Crystal; Space group; System; Theory; Computed band gap [eV]; measured
BaIrGeO6; P312; -; N12; 0.00; -
BaCo6As2; P4/mmm; +1.6% biaxial strain in the (001) plane; PBEsol+DMFT; 0.00; -
NbTa5Mo6; Immm; at 6 GPa; r2SCAN meta-GGA; 0.00; -
cadmium metaborate; Cccm; -; HSE06 hybrid DFT; 4.91; -
WCo2Al; Fm-3m; -; DFT (PBEsol); 0.00; -
AgH2OCl; Pmma; -2% biaxial strain in the (001) plane; HSE06 hybrid DFT; 2.95; -
Ru2As3P; Pm; +2.4% biaxial strain in the (001) plane, other dimensions held; GLLB-SC; 0.35; -
CsRbLa2O4; P-6m2; -; DFT-LDA; 2.98; -
Cs2TaOI5; I4mm; -; evGW0@PBEsol; 3.32; -
MoNi3Co2; P-6m2; -; DFT (PBEsol); 0.00; -
CoFe5; Amm2; +0.8% uniaxial strain along [100]; HSE06 hybrid DFT; 0.00; -
TiMnTe4; C2/m; -; HSE06 hybrid DFT; 0.00; -
BaPd2S4; P21/m; -; HSE06 hybrid DFT; 1.73; -
Sc4In3Te; Cmmm; on the lattice of Sc4Bi3Te; r2SCAN meta-GGA; 0.00; -
Sc4PtCdAlGa; R3m; -; r2SCAN meta-GGA; 0.00; -
Co2Pt4AuCu; P4mm; +3% biaxial strain in the (110) plane, other dimensions held; DFT (PBEsol); 0.00; -
BeZnSiGeAs4; C2; C2 order; DFT (PBEsol); 0.64; -
manganese aluminum germanide; I4mm; -; HSEsol; 1.77; MnAlGe (P4/nmm): band gap 0 eV (metallic, no gap)
KAgO2; Cmcm; -; r²SCAN0; 3.57; -
TiZrAl4; F-43m; -; MGGAC; 0.00; -
RuAgF6; P-31c; at 10 GPa; HSE06 hybrid DFT; 1.89; -
InSbSe2; P4/mmm; -; WC; 0.00; -
Ti2GeN; P63/mmc; -; vdW-DF-cx; 0.00; -
In3GaAl6As6Sb4; C2; +2% uniaxial strain along [100]; r2SCAN meta-GGA; 1.02; -